tiemannite (HgSe) by MS2 -> calculated band-gap energy 0.00 eV; vs observed: band gap 0.0 eV (zero-gap material)
kesterite ZnCu₂GeS₄ [I-4] by LDA -> calculated band-gap energy 0.67 eV; vs observed: band gap 2.25 eV (single crystal, spectroscopic ellipsometry at room temperature)
monoclinic MnCuO₂, at the r2SCAN+U geometry by G0W0 from r2SCAN+U with spin-orbit coupling -> calculated band-gap energy 1.44 eV
W₂BiSmO₉ [Pnma] by PBE (remark: 4f levels left out) -> calculated band-gap energy 2.99 eV
schafarzikite (FeSb₂O₄) by HSEsol -> calculated band-gap energy 1.69 eV
rock-salt YbSe [Fm-3m] by r2SCAN0 -> calculated band-gap energy 2.03 eV; vs observed: band gap 1.45 eV (upper end of a quoted experimental range)
calcite-type GaBO₃ [R-3c], at the r2SCAN geometry by r2SCANh -> calculated band-gap energy 6.02 eV
CdSmCsSe₃ [Cmcm], r2SCAN+rVV10 optimized structure by an optimally tuned hybrid (remark: 4f levels left out) -> calculated band-gap energy 3.76 eV; vs observed: band gap 2.45 eV (single crystal, (001) face)
1T-ZrS2 [P-3m1], on the r2SCAN+rVV10 structure by r2SCANh -> calculated band-gap energy 1.73 eV; vs observed: band gap 1.82 eV
Ba2B6O9(OH)4 [P21], on the r2SCAN structure by HISS -> calculated band-gap energy 8.19 eV
Ba₃GeS₅ [Pnma] by HSEsol -> calculated band-gap energy 3.16 eV; vs observed: band gap 3.0 eV (orthorhombic, single crystal)
MnTbO₃ [Pnma] by HSE06 (remark: 4f levels left out) -> calculated band-gap energy 2.93 eV; vs observed: smallest direct gap 1.7 eV (single crystal, 295 K, ellipsometry)
pyrochlore Ti₂Y₂O₇ [Fd-3m] by rev-vdW-DF2 -> calculated band-gap energy 2.83 eV
PbSiO3 [P2/c] by PBE0 -> calculated band-gap energy 5.01 eV
CdDyCsSe₃ [Cmcm], r2SCAN+rVV10 optimized structure by DD-r2SCANH (remark: 4f levels left out) -> calculated band-gap energy 3.74 eV; vs observed: band gap 2.51 eV (single crystal, (001) face)
CdTl₄I₆ [P4/mnc], r2SCAN+rVV10 optimized structure by LC-ωPBE -> calculated band-gap energy 6.76 eV; vs observed: band gap 2.8 eV